* NiTaB (Cmcm, no. 63): r²SCAN+rVV10 cell volume per atom 10.9 Å³ per atom
* VMn3O4 (Pm-3m, no. 221): r²SCAN+U cell volume per atom 10.7 Å³ per atom
* ZnAgLiF6 (P-31c, no. 163): r2SCAN cell volume per atom 11.3 Å³ per atom
* Zr4NiZn (I422): r2SCAN cell volume per atom 19.1 Å³ per atom
* Ag5PS4Cl2 (Amm2, no. 38): r2SCAN cell volume per atom 21.6 Å³ per atom; vs observed: volume 21.53 Å³/atom (diffraction)
* Ni2FeMgB2 (P62, no. 171), no spin: r2SCAN cell volume per atom 9.8 Å³ per atom
* CsKCdO2 (C2/c): r2SCAN cell volume per atom 22.1 Å³ per atom
* betaII-lithium orthovanadate: PBE cell volume per atom 10.9 Å³ per atom; vs observed: volume 10.65 Å³/atom (diffraction)
* CoMn3Sc2 (C2/m, no. 12): r2SCAN cell volume per atom 15.5 Å³ per atom
* Cu3O4 (Pnnm, no. 58): r2SCAN cell volume per atom 11.2 Å³ per atom
* beryllium arsenide (P42/nmc, no. 137): r²SCAN+rVV10 cell volume per atom 14.7 Å³ per atom
* TlFeF6 (R-3): HSE06 cell volume per atom 15.4 Å³ per atom
* Pt3Sr2O8 (R-3m, no. 166): PBE cell volume per atom 14.7 Å³ per atom
* Co3NiAgO8 (C2/m, no. 12): r²SCAN+U cell volume per atom 11.6 Å³ per atom
* Co4ZrP2 (P42/mnm, no. 136), no spin: r2SCAN cell volume per atom 11.7 Å³ per atom
* Rh6BaB4 (P6/mmm, no. 191), no spin: r2SCAN cell volume per atom 14.4 Å³ per atom